[PBE+D3] α-AlH3: formation energy = -0.03 eV per atom [observed: formation enthalpy = -11 kJ/mol (298 K, polymeric solid)]
[DFT (PBE)] FeSb2O4 [P42/mbc] (remark: the highest of several in any direction): LO phonon at Γ = 657 cm⁻¹
[optB88-vdW] L12 AlNi3: bulk modulus = 184 GPa [observed: bulk modulus = 173.9 GPa (single crystal)]
[PBE0] SrMgSnSe4 [Fdd2]: lattice constant a = 21.936 Å, lattice constant b = 22.158 Å, lattice constant c = 13.472 Å [observed: a = 21.76, b = 21.858, c = 13.406 Å (293 K, diffraction, on the paper's own axes)]
[r2SCAN+rVV10, with HSE06's ε∞] orthorhombic MnTbO3: static dielectric constant = 16.7 [observed: static permittivity = 18.33 (single crystal, along b, 5 K, infrared reflectivity)]
[HSEsol] ZnCu2SiS4 [No. 31]: computed band gap = 2.68 eV [observed: band gap = 2.94 eV (orthorhombic, wurtzite-derived)]
[optB86b-vdW] shandite Sn2Co3S2: volume = 15.4 Å³ per atom [observed: volume = 15.54 Å³/atom (diffraction)]
[rVV10] lawsonite (CaAl2Si2O7(OH)2·H2O) [No. 63]: formation energy = -2.49 eV per atom [observed: formation enthalpy = -4859 kJ/mol for CaAl2Si2O7(OH)2(H2O), or -2.6505 eV/atom (lawsonite, 298 K)]
[CAM-B3LYP] TlHgCl3 [Pnma], on the r2SCAN+rVV10 structure: computed band gap = 6.25 eV [observed: band gap = 2.74 eV (single crystal, 292 K, optical absorption edge)]
[HSE06+D3] Heusler SnTiRu2 [No. 225]: computed least direct gap = 0.73 eV
[PBE0] sylvanite AuAgTe4: lattice constant a = 9.025 Å, lattice constant b = 4.677 Å, lattice constant c = 10.140 Å, cell angle β = 123.73 degrees [observed: b = 4.478 Å (X-ray structure refinement, on the paper's own axes)]
[BLYP] KSb5S8 [No. 7] (remark: it relaxed far from the starting structure): lattice constant a = 9.869 Å, lattice constant b = 20.852 Å, lattice constant c = 13.906 Å, cell angle β = 137.50 degrees
[G0W0@r2SCAN, plus r2SCAN's shift by spin-orbit coupling] SrBi2O6 [P-31m], on the r2SCAN structure: computed least direct gap = 3.34 eV
[HSEsol] InSb2Se4Br [No. 12]: computed least direct gap = 1.65 eV [observed: band gap = 1.35 eV (UV-vis diffuse reflectance)]
[BLYP] In6S7 [P21/m]: lattice constant a = 9.502 Å, lattice constant b = 4.039 Å, lattice constant c = 18.293 Å, cell angle β = 102.70 degrees [observed: a = 9.088 Å (on the paper's own axes)]
[revPBE] full-Heusler SnTiCo2: formation energy = -0.34 eV per atom [observed: formation enthalpy = -154 kJ/mol (powder, 298 K, high-temperature direct synthesis calorimetry)]